Compound; Symmetry; Method; Volume [Å³ per atom]; experiment
Au3SiSr; No. 107; r²SCAN; 21.3; -
V2WO8; Cm; r²SCAN; 13.0; -
C2S2Cl4; P21/c; r²SCAN+rVV10; 21.4; -
Rb2MnH6; Fm-3m; r²SCAN; 17.2; -
BaGd2O5Zn; No. 62; r²SCAN; 14.3; volume = 14.36 Å³/atom (diffraction)
InPt2SnSr; No. 11; r²SCAN; 23.4; -
AsLa4PtS2; No. 10; r²SCAN+rVV10; 27.0; -
CeCsS4V; No. 11; r²SCAN+rVV10; 28.2; -
Mn2Na3ScSe6; No. 12; r²SCAN; 22.0; -
quadruple perovskite Cu3Mn4O12Y; -; r²SCAN+U; 9.6; volume = 9.63 Å³/atom (diffraction)
BClF6; No. 14; r²SCAN+rVV10; 12.9; volume = 13.72 Å³/atom (diffraction)
Ga3Sc2Zn; No. 69; r²SCAN; 17.4; -
C16H17ClN2O4; No. 2; r²SCAN+rVV10; 9.4; -
RhZn15; No. 187; r²SCAN; 13.9; -
CaSn4Se5; Immm; r²SCAN+rVV10; 26.9; -
Ac2GeMoO8; No. 82; r²SCAN; 14.7; -
Cr2NiTe6; No. 162; r²SCAN+rVV10; 25.4; -
Ca2GaScTe5; No. 36; r²SCAN+rVV10; 29.8; -
AlRu2Sc8; No. 44; r²SCAN; 20.9; -
C14H11O4Rb; No. 15; r²SCAN+rVV10; 10.2; -
C21H36O8; P1; r²SCAN+rVV10; 8.0; -
La2Pt3InGa4; P-4m2; r²SCAN; 20.3; -
AuS3SeSn2; No. 166; r²SCAN+rVV10; 25.2; -
La6YAg5; Cmmm; r²SCAN; 28.7; -
Cs4S5U; No. 79; r²SCAN+rVV10; 35.7; -
Zr2TiIn2; C2/m; r²SCAN; 21.5; -
F5PtSr; No. 15; r²SCAN; 17.4; -
NbZn13; No. 12; r²SCAN; 15.5; -
CIn2Rh6; No. 225; r²SCAN; 14.2; -
Ag7PaSe6; No. 146; r²SCAN; 24.0; -
PdPt2Y3; No. 65; r²SCAN; 21.2; -
Ba2Pt7O18; P-1; r²SCAN; 12.1; -